Computed values

Formula  Space group  Case  Method  Remark  Result  lab value
Pb2HgBa4  R-3m, No. 166  at the lattice parameters of Sr4HgPb2  SevenNet-l3i5 (machine-learned potential)  -  bulk modulus 38 GPa  -
LiSrTeF  P4/nmm, No. 129  -  HSE06 hybrid DFT  -  formation energy -2.47 eV/atom  -
In2CoAu3  P3m1, No. 156  -  v2-sregTM  -  density of states within about 0.2 eV of the Fermi level 0.393 states/eV per atom; spin polarisation near the Fermi level -8.00 %; largest spin moment on one atom 1.630 μB  -
NiCr8  I4/mmm, No. 139  -  MACE-MPA-0 (machine-learned potential)  -  shear modulus (Hill average) 92.76 GPa; Young's modulus (Hill average) 235.5 GPa; elastic constant C11 302.4 GPa; elastic constant C12 97.74 GPa; elastic constant C13 101.3 GPa; elastic constant C33 328.4 GPa  -
In2CuNi  P-6m2, No. 187  -  BEEF-vdW  doubtful  mean Fermi velocity 5.661 10⁵ m/s  -
Ni2NbSi  Fm-3m, No. 225  -  vdW-DF2  -  theoretical band gap 0.00 eV  -
HfSrP2O8  P-3m1, No. 164  -  HSE06 hybrid DFT  -  volume 14.0 Å³/atom  -
Ag2Co4MoTi  P-4m2, No. 115  -  GGA-PBEsol  -  volume 12.7 Å³/atom  -
ZnHgCd2Te4  Pm, No. 6  -  GGA-PBEsol  -  formation energy -0.31 eV/atom  -
TaYO4  P-4m2, No. 115  -  HSE06@PBE  -  theoretical band gap 4.39 eV  TaYO4 (P2/c): optical gap = 5.1 eV (at an unstated temperature, from absorption and luminescence, on a powder)
SrMgAg2In2  P-3m1  -  PBEsol+D3(BJ)  -  density of states within about 0.2 eV of the Fermi level 0.428 states/eV per atom  -
Hf3S5Se  Cm, No. 8  +0.75% [010]/[100] shear strain  PBEsol0  -  theoretical smallest direct gap 2.511 eV  unstrained Hf3S5Se (alloy, P-3m1): band gap = 1.73 eV (300 K, optical absorption edge)